Simulation summary

| Compound | Symmetry | System | measured | Theory | Result |
|---|---|---|---|---|---|
| HfV2C2 | R-3m | - | - | HSEsol | DOS within ~0.2 eV of E_F 0.240 states/eV per atom |
| hexagonal BGaTi | P6̄m2, no. 187 | - | - | DFT (PBEsol) | DOS within ~0.2 eV of E_F 0.158 states/eV per atom; mean Fermi velocity ⟨v_F⟩ 3.109 10⁵ m/s; G_H 108.2 GPa; Young's modulus E in the Hill approximation 267.3 GPa; C11 331.6 GPa; C12 163.5 GPa |
| fluorite-type LaH2 | Fm-3m | +2% biaxial strain in the (110) plane | LaH2 (Fm-3m): plasma energy = 3.88 eV (film, ellipsometry) | r2SCAN+D4 | DOS within ~0.2 eV of E_F 0.309 states/eV per atom; mean Fermi velocity ⟨v_F⟩ 5.272 10⁵ m/s; Drude plasma energy ħω_p averaged over directions 3.932 eV; directionally averaged resistivity–mean free path product 17.50 10⁻¹⁶ Ω m²; strain energy E_s 5.188 meV atom⁻¹; average in-plane stress (σ_xx + σ_yy)/2 (tensile > 0) 2.693 GPa |
| tetragonal Co₄Mn₃Pb | I4/mmm, no. 139 | - | - | DFT (PBEsol) | DOS within ~0.2 eV of E_F 0.623 states/eV per atom; spin polarization P close to the Fermi level 94.32 %; largest local spin magnetic moment μ_spin 3.325 μB |
| tetragonal AlHf₄Pd | I422, no. 97 | - | - | AM05 | DOS within ~0.2 eV of E_F 1.020 states/eV per atom |
| W2P3 | P-6m2 | - | - | r2SCAN+SOC | DOS within ~0.2 eV of E_F 0.223 states/eV per atom |
| CaLa2Te3 | P-3m1 | - | - | r2SCAN+rVV10 | DOS within ~0.2 eV of E_F 0.487 states/eV per atom |
| cubic CoFePbTa | F4̄3m, no. 216 | - | - | r2SCAN meta-GGA | DOS within ~0.2 eV of E_F 0.448 states/eV per atom; mean Fermi velocity ⟨v_F⟩ 2.894 10⁵ m/s; spin polarization P close to the Fermi level -14.56 %; largest local spin magnetic moment μ_spin 1.564 μB |